## Ta12Sn3Au (Fm-3)
optB88-vdW results
remark: doubtful: it includes the strain energy of another functional's geometry
energy of mixing from Ta3Sn and Ta3Au in the Pm-3n structure: 20.96 meV/atom

## BaAg2VSe2S2 (C2)
mBEEF results
remark: doubtful: it includes the strain energy of another functional's geometry
energy of mixing from BaAg2VS4 and BaAg2VSe4 in the I222 structure: 4.446 meV/atom

## CoSe (P-3m1), As_Se, 1 in 18
r2SCAN+rVV10+SOC results
density of states within about 0.4 eV of the Fermi level: 0.932 states/eV per atom

## rhombohedral BiFeO3 (R3c), Cr substituting for Bi, 1 in 8
HSE06 hybrid DFT results
substitution energy: -1.5 eV

## Na2Sc2Ti3SnO12 (R3)
DFT (PBEsol) results
energy of mixing from NaScTi2O6 and NaScSn2O6 in the R3 structure: 18.24 meV/atom

## SrSO2 (Aea2)
LAK results
remark: doubtful
mean electron effective mass: 5.47 electron masses

## TaPd2 (Immm), Cr_Pd, 1 in 18
DFT (PBEsol) results
substitution energy: 1.9 eV

## TaPd6Al (P4/mmm), neutral Ta_Al, 32-atom cell, from the pure elements
DFT-LDA results
remark: doubtful: it includes the strain energy of another functional's geometry
formation energy: 1.6 eV

## In2GaTe3(1 0 0) (C2/m), 19.2 Å film
DFT-LDA results
remark: doubtful: it includes the strain energy of another functional's geometry
surface energy: 0.5 J/m²

## chalcopyrite CdSnP2, Ga_Sn, 1 in 10
r2SCAN+D3(BJ) results
computed widest gap near the Fermi level: 0.936 eV
computed gap between filled and empty levels: 0.000 eV
observed: undoped CdSnP2 (I-42d): band gap = 1.17 eV

## Cd2Zn4STeSe4 (Cm)
r2SCAN meta-GGA results
volume: 25 Å³ per atom

## CsLaTe2 (R-3m)
HSEsol results
computed smallest direct gap: 2.723 eV

## Sc2ZrPd3 (P4/mmm), (110) surface, 9.1 Å film
DFT (PBEsol) results
computed band gap: 0.0 eV

## ThBrCl (P2_1/m), S_Br, 1 in 8
rMS-RPBEl results
remark: doubtful: it includes the strain energy of another functional's geometry
substitution energy: -0.1 eV

## Zr2Ti2VN5 (I4mm), neutral vanadium antisite on the Zr site (site 1 of 2), 50-atom cell, from the pure elements
r2SCAN+D3(BJ)-ATM results
formation energy: -0.1 eV

## MnBiSe2Br, (001)-oriented film, about 13 Å thick, with In for the outermost Bi
r2SCAN meta-GGA results
computed band gap: 0.0 eV

## Cd5ZnS5Te (Cm), neutral V_S (site 5 of 5), 36-atom cell, from the pure elements
r2SCAN meta-GGA results
formation energy: 3.0 eV

## Zr3InN2 (P6_3/mmc), B_N, 1 in 12
GAM results
remark: doubtful: it includes the strain energy of another functional's geometry
substitution energy: 1.3 eV

## MoSeTe (P6_3mc), two-dimensional (2D) nanosheet, 2 layers
DFT-LDA results
remark: doubtful
ionization potential: 4.4 eV

## WPt9Cu2 (P4/mmm), neutral Cu_Pt (site 3 of 4), 48-atom cell
BEEF-vdW results
density of states within about 0.4 eV of the Fermi level: 0.899 states/eV per atom

## WCo2Ni (P4/mmm), Ag_Ni, 1 in 8
MS1 results
remark: doubtful: the average over energy may be far from the value at the Fermi level itself, and can even change the other way
density of states within about 0.4 eV of the Fermi level: 0.941 states/eV per atom

## AgAlO2 (P63/mmc), As substituting for Al, 5.56% As
HSE06 hybrid DFT results
lattice constant a: 2.907 Å
lattice constant c: 12.24 Å
mean distance from the doped site to its 6 nearest neighbours: 2.087 Å
change in volume per atom: 1.551 %

## Cu2P (P4/nmm)
PET-MAD-S 1.6 (machine-learned potential) results
volume: 13 Å³ per atom

## LaRhIn2(0 0 1) (Cmcm), 7.9 Å film
r2SCAN+SOC results
work function: 3.9 eV